Experimentally, CuCr2O4 (I41/amd) has a volume of 10.10 Å³/atom (293 K, diffraction).
Q: What does PBEsol give for cubic copper(II) chromite?
A: The volume per atom is 10 Å³ per atom.

Q: What does PET-OMat-S (machine-learned potential) give for Ir2CoNi5Si8 in Pm?
A: The volume per atom is 13 Å³ per atom.

In experiments on SiC (P3m1), the volume is 10.34 Å³/atom (diffraction).
Task: estimate the SevenNet-l3i5 (machine-learned potential) result for 10H-silicon carbide in P3m1.
Answer: volume per atom 10 Å³ per atom

Task: estimate the SevenNet-0 (machine-learned potential) result for CaYSbS in P4/mmm.
Answer: volume per atom 28 Å³ per atom

Task: estimate the PET-OMat-S (machine-learned potential) result for CoAg4 in P-1.
Answer: volume per atom 17 Å³ per atom

Experiment gives SnO2 (P42/mnm) a volume of 11.92 Å³/atom (diffraction).
Q: What does rigid-ion Morse (force field) give for stannic oxide in P6_222?
A: The volume per atom is 24 Å³ per atom.

Task: estimate the PBE result for In3Al2As4Bi in R3m.
Answer: volume per atom 29 Å³ per atom

Q: What does PBE+U give for RbFeGe3O8 in C2?
A: The volume per atom is 18 Å³ per atom.

Task: estimate the PBEsol result for CuAu-ordered GaAlN2 (-2% uniaxial deformation along [001]).
Answer: volume per atom 11 Å³ per atom

Task: estimate the PBE+D3(BJ) result for SbVSe4 in P-6m2 (+1% uniaxial strain along [11-20]).
Answer: volume per atom 22 Å³ per atom

Q: What does SevenNet-0 (machine-learned potential) give for HgZnSTe in P3m1 (at 6 GPa)?
A: The volume per atom is 25 Å³ per atom.

Task: estimate the PBEsol result for RuFeNiSi6 in Imm2.
Answer: volume per atom 13 Å³ per atom

Task: estimate the PET-OMAD-S (machine-learned potential) result for Ga7Sb4As3 in R3m.
Answer: volume per atom 26 Å³ per atom

Task: estimate the PET-OMat-S (machine-learned potential) result for Cd2Zn3S4Se in R3m.
Answer: volume per atom 23 Å³ per atom

Q: What does PBEsol give for In3GaSb2P2 in Cmm2?
A: The volume per atom is 28 Å³ per atom.

Task: estimate the PET-OMAD-S (machine-learned potential) result for GaAl2Sb3 in Cm.
Answer: volume per atom 29 Å³ per atom

Q: What does PBEsol give for PdSeS in P21/c (-2.4% biaxial strain in the (010) plane)?
A: The volume per atom is 20 Å³ per atom.

In the lab, MgLu2S4 (Fd-3m) shows a volume of 23.44 Å³/atom (diffraction).
Task: estimate the PET-OMAD-S (machine-learned potential) result for MgLu2S4 in Fd-3m.
Answer: volume per atom 23 Å³ per atom

When K2SnCl6 (Fm-3m) is measured, the volume is 27.45 Å³/atom (diffraction).
Task: estimate the SevenNet-l3i5 (machine-learned potential) result for potassium hexachlorostannate(IV) in Fm-3m.
Answer: volume per atom 30 Å³ per atom

Task: estimate the PBEsol result for VPtNi in Imm2 (+1% uniaxial deformation along [100]).
Answer: volume per atom 13 Å³ per atom

Q: What does PBE give for ZrTiSi2 in Pmn2_1 (ε_biax = +1% in the (001) plane)?
A: The volume per atom is 17 Å³ per atom.

Experiment gives TiO2 (P42/mnm) a volume of 10.39 Å³/atom (diffraction).
Task: estimate the PET-MAD-S 1.6 (machine-learned potential) result for titania in P6_222.
Answer: volume per atom 20 Å³ per atom

Q: What does PBEsol give for HfZr2NbO8 in P-4m2 (ε_biax = -1% in the (110) plane)?
A: The volume per atom is 11 Å³ per atom.

Q: What does PET-MAD-S 1.6 (machine-learned potential) give for Pb5CdTe6 in C2/m (+2% uniaxial deformation along [100])?
A: The volume per atom is 34 Å³ per atom.

Task: estimate the PBE result for InGaAl2P4 in R3m (ε_biax = -2% in the (0001) plane).
Answer: volume per atom 22 Å³ per atom

Experimentally, unstrained HfO2 (P21/c) has a volume of 11.53 Å³/atom (diffraction).
Q: What does revPBE give for hafnia in P4_2/nmc (ε_biax = -2% in the (110) plane)?
A: The volume per atom is 11 Å³ per atom.

Task: estimate the PBE result for Hg2STe in P-4m2 (ε_biax = +1% in the (001) plane).
Answer: volume per atom 32 Å³ per atom

Task: estimate the r2SCAN result for NbW2Mo3 in Cmm2.
Answer: volume per atom 16 Å³ per atom

Measurements on unstrained HfN (Fm-3m) find a volume of 11.53 Å³/atom (diffraction).
Task: estimate the PET-MAD-S 1.6 (machine-learned potential) result for hafnium mononitride in P6_3/mmc (ε_biax = -1% in the (0001) plane).
Answer: volume per atom 11 Å³ per atom

In the lab, YAlO3 (P63/mmc) at ambient pressure shows a volume of 12.34 Å³/atom (diffraction).
Q: What does PBEsol give for yttrium orthoaluminate in R-3 (at 8 GPa)?
A: The volume per atom is 11 Å³ per atom.

Task: estimate the MACE-MPA-0 (machine-learned potential) result for Y2Sc3Al2InN8 in Pmm2.
Answer: volume per atom 12 Å³ per atom

Q: What does PBEsol give for CoPtNi6Si8 in Pm (at 2.5 GPa)?
A: The volume per atom is 12 Å³ per atom.